{"compound": "tetragonal Al₉InMg₅Te₂₀(121)", "space_group": "I4̄", "method": "r²SCAN+rVV10", "E_surf [J/m2]": 0.52}
{"compound": "BiAsO3", "space_group": "P21212", "method": "r2SCAN meta-GGA", "average volume per atom [Å³/atom]": 16.9}
{"compound": "rhombohedral Tc₄Ti₂Sc", "space_group": "R3̄m", "method": "r2SCAN meta-GGA", "total magnetic moment per atom [μ_B/atom]": 0.00}
{"compound": "monoclinic Ga₄Gd₁₂O₂₃", "space_group": "Pm", "method": "r2SCAN meta-GGA", "rigidity modulus [GPa]": 59, "Young's modulus of elasticity [GPa]": 155}
{"compound": "trigonal MoTl₂O₄", "method": "r2SCAN meta-GGA", "total magnetic moment per atom [μ_B/atom]": 0.00}
{"compound": "orthorhombic RhLa₂", "space_group": "Pnma", "method": "r2SCAN meta-GGA", "bulk modulus B_0 [GPa]": 32}
{"compound": "La2CoO4", "space_group": "I4/mmm", "method": "HSE06 hybrid DFT", "calculated direct band gap [eV]": 3.53, "mass per unit volume [g/cc]": 6.56, "decomposition energy ΔE_d (compound minus competing phases) [meV per atom]": 43}
{"compound": "monoclinic ordered OsGe₀.₂₅Si₀.₇₅(201)", "space_group": "P2₁", "method": "r2SCAN meta-GGA", "E_surf [J/m2]": 2.23}
{"compound": "orthorhombic AlLaCaSi", "space_group": "Amm2", "method": "r2SCAN meta-GGA", "rigidity modulus [GPa]": 35, "Young's modulus of elasticity [GPa]": 86}
{"compound": "SnTe2", "space_group": "P-3m1", "method": "r2SCAN meta-GGA", "rigidity modulus [GPa]": 11, "Young's modulus of elasticity [GPa]": 29}
{"compound": "hexagonal Mo₃ZrN₆(0001)", "space_group": "P6₃/mcm", "method": "DFT (PBEsol)", "E_surf [J/m2]": 1.58}
{"compound": "monoclinic RhGe", "space_group": "P2₁/c", "method": "HSE06 hybrid DFT", "calculated bandgap energy [eV]": 0.00, "experiment": "RhGe (P213): band gap 0 eV (a metal, no gap)"}
{"compound": "monoclinic Mo₁₂TiZr₅O₄₇Se", "space_group": "Cm", "method": "r²SCAN+rVV10", "average volume per atom [Å³/atom]": 15.5}
{"compound": "triclinic Sc₅CdLu₅SiO₁₈", "space_group": "P1", "method": "r²SCAN0", "calculated direct band gap [eV]": 5.66, "mass per unit volume [g/cc]": 6.81, "decomposition energy ΔE_d (compound minus competing phases) [meV per atom]": 73}
{"compound": "tetragonal La₄BaSi₃(102)", "space_group": "I4/mcm", "method": "r2SCAN meta-GGA", "electron work function [eV]": 2.82}
{"compound": "orthorhombic CuBS₂", "space_group": "Pca2₁", "method": "the study of doping limits (r²SCAN, against HSE06's band edges)", "p-type Fermi-level pinning energy above the valence-band maximum [eV]": -0.63, "depth of the n-type pinning level below the bottom of the conduction band [eV]": 1.78}
{"compound": "monoclinic Hg₂GeTe₂Se₂", "space_group": "C2", "system": "point defect Cuᵢ", "method": "r²SCAN+rVV10", "remark": "in a cell of 14 atoms", "V(host + one Cu atom) − V(host) [Å^3]": 18.2}
{"compound": "trigonal Ga₂Ti₃N₂(0001)", "space_group": "P3̄m1", "method": "r2SCAN meta-GGA", "electron work function [eV]": 4.26}
{"compound": "cubic Gd₄Sb₃", "space_group": "I4̄3d", "method": "r²SCAN+rVV10", "average energy of a set of vacancies [eV]": 1.58}
{"compound": "tetragonal Sn₁₆HTe₁₆", "space_group": "I4mm", "system": "no spin", "method": "r2SCAN meta-GGA", "calculated bandgap energy [eV]": 0.00}
{"compound": "Ru₂Pb₂O₇ pyrochlore", "system": "neutral point defect V_O", "method": "r2SCAN meta-GGA", "change in total cell magnetization due to one vacancy [μ_B]": 0.00}
{"compound": "hexagonal Ag₂Pt₆YNaB₂(0001)", "space_group": "P6/mmm", "method": "r2SCAN meta-GGA", "E_surf [J/m2]": 1.15}
{"compound": "triclinic Zn₇GeS₁₂H₁₂Cl₂F₂", "space_group": "P1", "method": "r2SCAN meta-GGA", "mass per unit volume [g/cc]": 2.60, "E_coh [eV per atom]": 2.96}
{"compound": "hexagonal Be₃ZnTe₄", "space_group": "P6₃mc", "method": "r²SCAN, harmonic", "lowest zone-centre optical mode frequency calculated with r2SCAN (negative if imaginary) [cm⁻¹]": 57, "highest optical phonon frequency at the Gamma point calculated with r2SCAN without LO/TO splitting [cm⁻¹]": 483, "r2SCAN frequency of the softest cell-doubling mode (imaginary shown as negative) [cm⁻¹]": 47, "largest-magnitude imaginary frequency in the r2SCAN phonon spectrum (shown as negative, 0 if none) [cm⁻¹]": 0, "maximum phonon frequency (r2SCAN) [cm⁻¹]": 491, "mean vibrational frequency from the r²SCAN functional [cm⁻¹]": 236}
{"compound": "cubic perovskite CsCaF3", "space_group": "Pm-3m", "method": "r2SCAN meta-GGA", "rigidity modulus [GPa]": 31, "Young's modulus of elasticity [GPa]": 78, "experiment": "shear modulus 30.6 GPa (Voigt average of measured elastic constants)"}
{"compound": "TiTa6WP8", "space_group": "Cmm2", "method": "r2SCAN meta-GGA", "average volume per atom [Å³/atom]": 15.5}
{"compound": "RhSbTe", "space_group": "Pnma", "method": "r2SCAN meta-GGA", "average volume per atom [Å³/atom]": 24.1}
{"compound": "LuGeSe3", "space_group": "P21/c", "system": "(101) surface", "method": "r²SCAN+rVV10", "E_surf [J/m2]": 0.49}
{"compound": "tetragonal ordered Cd₀.₂₅Zn₀.₇₅Te", "space_group": "I4̄2m", "system": "point defect Hᵢ", "method": "r²SCAN, against HSE06's band edges", "donor transition level below the conduction band minimum [eV]": 0.93, "energy of the defect's acceptor level (E_VBM = 0) [eV]": 1.07, "distance of the deepest charge transition level from the closer band edge [eV]": 0.93, "formation energy of interstitial H⁺ with the Fermi level at the valence band maximum [eV]": 1.15}
{"compound": "Al24Ge5TcO48", "space_group": "P2/m", "method": "PBE0", "remark": "the magnetic order is undecided", "highest magnetic moment on any atom [μ_B]": 1.70, "μ_0M [T]": 0.05}
{"compound": "Fe5Pd", "space_group": "Cmmm", "method": "r2SCAN meta-GGA", "bulk modulus B_0 [GPa]": 176}
{"compound": "Al3AsP2", "space_group": "Cmc21", "system": "interstitial H", "method": "r²SCAN+rVV10, against HSE06's band edges", "donor transition level below the conduction band minimum [eV]": 1.45, "energy of the defect's acceptor level (E_VBM = 0) [eV]": 1.11, "distance of the deepest charge transition level from the closer band edge [eV]": 1.11, "formation energy of interstitial H⁺ with the Fermi level at the valence band maximum [eV]": 1.02}